| Crystal | Symmetry | Case | Method | Remark | Result | experimental value |
|---|---|---|---|---|---|---|
| rhombohedral Li2PbGeCl6 | R3 | Sb at the Ge position (Sb_Ge), on 1 of 4 sublattice sites | DFT (LDA) | doubtful: it includes the strain energy of another functional's geometry | energy of substitution 1.64 eV | - |
| D024 ZrPt3 | P63/mmc | (0001) facet, slab thickness = 16.2 Å | DFT-PBEsol | - | γ_surf 2.13 J/m2 | - |
| monoclinic Ca3Cu2Al7 | C2/m | - | DFT (LDA) | - | density of electronic states g(E) within roughly 0.4 eV on either side of the Fermi level 0.388 states/eV per atom | - |
| Pt2Ag3 | - | (110) film, about 9 Å thick ({210} on the underlying cubic axes), with Au for the outermost Ag | N12 | - | density of electronic states g(E) within roughly 0.2 eV on either side of the Fermi level 0.572 states/eV per atom | - |
| monoclinic KTlTe5 | Cm | Cs at the K position (Cs_K), on 1 of 4 sublattice sites | DFT-r2SCAN | - | lattice parameter a 11.39 Å; b 9.110 Å; lattice parameter c 5.707 Å; average distance from the dopant site to its 9 nearest neighbors 3.842 Å; per-atom volume change ΔV/V0 2.083 % | - |
| tetragonal copper mercury iodide | P-42m | neutral H in an interstitial position (H_i), 28-atom supercell, referenced to the pure elements | BLYP | doubtful: it includes the strain energy of another functional's geometry | defect formation energy 1.04 eV | - |
| tetragonal CuPS3 | P42/mnm | - | DFT-r2SCAN | - | lattice parameter a 5.319 Å; lattice parameter c 14.90 Å | a = 5.256, c = 15.066 Å (X-ray diffraction) |
| hexagonal Hf5Si3 | P63/mcm | Co at the Si position (Co_Si), on 1 of 12 sublattice sites | DFT-PBEsol | - | energy of substitution 1.98 eV | - |
| rhombohedral Ca2Pd3Si | R-3m | Ge at the Si position (Ge_Si), 12.5% Ge-doped | DFT-PBEsol | - | density of electronic states g(E) within roughly 0.4 eV on either side of the Fermi level 0.371 states/eV per atom | - |
| monoclinic lanthanum(III) tungstate | C2/c | Bi at the W position (Bi_W) (4-fold site), on 1 of 6 sublattice sites | DFT-r2SCAN | - | net magnetic moment of the simulation cell (spin only) 1 Bohr magnetons; maximum local spin moment 0.227 Bohr magnetons | - |
| monoclinic ordered Cd0.6Hg0.4Se | Cm | neutral Se-site vacancy (V_Se) (site 3 of 3), cell size N_atoms = 30 | DFT-r2SCAN | - | calculated max. energy gap near EF 1.019 eV; calculated gap between the highest occupied and lowest unoccupied levels 1.019 eV | - |
| rhombohedral ordered In0.25Ga0.75N | R3m | Ge at the In position (Ge_In), on 1 of 4 sublattice sites | PET-OMat-S (machine-learned potential) | - | energy of substitution -0.81 eV | - |
| Rb4OBr2 | I4/mmm | (100) surface, 10.8 Å film | HSE03 | - | calculated energy band gap 1.55 eV | - |
| hexagonal Sc3IrGa2Al3 | P-62m | (10-10) facet, slab thickness = 17.2 Å | DFT-HSE06 | doubtful: it includes the strain energy of another functional's geometry | γ_surf 1.78 J/m2 | - |
| zinc metasilicate ilmenite | - | As at the Si position (As_Si), on 1 of 8 sublattice sites | DFT-r2SCAN | - | net magnetic moment of the simulation cell (spin only) 1 Bohr magnetons; maximum local spin moment 0.259 Bohr magnetons | - |
| rhombohedral ordered CdS0.8Se0.2 | R-3m | - | MACE-MPA-0 (machine-learned potential) | without LO-TO splitting | maximum zone-center phonon frequency (no LO-TO splitting) 249 cm^-1 | - |
| rhombohedral Mn2Cr3FeO8 | R-3m | neutral Fe on the Cr site (Fe_Cr), cell size N_atoms = 28 | r2SCAN+rVV10 | - | calculated max. energy gap near EF 0.487 eV; calculated gap between the highest occupied and lowest unoccupied levels 0.487 eV | - |
| orthorhombic Ti2BN | Cmcm | neutral B on the N site (B_N), 32-atom supercell, referenced to the pure elements | PET-MAD-S 1.6 (machine-learned potential) | - | defect formation energy 2.75 eV | - |
| Ba2CaB2S6 | C2/m | - | DFT-r2SCAN | - | hole eff. mass (directional harmonic avg.) 0.731 m_e | - |
| Pb3SnSe4 | - | (110) film, about 12 Å thick ({100} on the underlying cubic axes), with Zn for the outermost Sn | DFT-r2SCAN | - | conduction band minimum below the vacuum level 3.36 eV | - |
| Hf2Ti2Al3 | Cmmm | Na substituting for Hf, 1 in 8 | DFT-r2SCAN | - | lattice parameter a 5.266 Å; b 9.117 Å; lattice parameter c 5.155 Å; average distance from the dopant site to its 15 nearest neighbors 3.156 Å; per-atom volume change ΔV/V0 0.624 % | - |
| orthorhombic Fe5CoPd4 | Pmmm | - | PBEsol+DMFT | - | largest paramagnetic-state d-shell local moment at long times 2.774 Bohr magnetons; max. instantaneous d moment 2.912 Bohr magnetons | - |
| Cu2CrSe4 | I-42m | sheet, 2 layers | r2SCAN+rVV10 | - | valence band maximum below the vacuum level 5.14 eV | - |
| tetragonal Ir4Al | I4/m | (101) facet, slab thickness = 9.7 Å | DFT-HSE06 | - | workfunction 4.81 eV | - |
| orthorhombic NbV3Rh4In2 | Amm2 | - | HISS | - | atomic volume 15.0 Å3/atom | - |
| Ti2InN | P63/mmc | (10-10) surface, 13.2 Å film | DFT-PBEsol | - | γ_surf 2.39 J/m2 | - |
| CrB-type YGe | - | (110) facet, slab thickness = 15.8 Å | mBEEF | - | workfunction 2.39 eV | - |
| Mg2YAs2 | P-3m1 | (10-11) surface, 13.1 Å film | DFT-HSE06 | doubtful: it includes the strain energy of another functional's geometry | γ_surf 0.63 J/m2 | - |
| IrB | Pnma | (010) surface, 3.8 Å film | DFT-PBEsol | - | average nearest-neighbour interatomic distance 2.052 Å; slab thickness d between the centres of the outermost atoms 1.832 Å; min. internuclear distance 2.052 Å | - |
| monoclinic TaMo | C2/m | (010) facet, slab thickness = 6.8 Å | DFT-r2SCAN | - | γ_surf 3.00 J/m2 | - |
| tetragonal MgLa2 | P4/mmm | (110) facet, slab thickness = 10.6 Å | DFT-r2SCAN | - | γ_surf 0.77 J/m2 | - |
| Ti2RuB2 | P4/mbm | (100) surface, 8.7 Å film | DFT-HSE06 | - | workfunction 3.83 eV | - |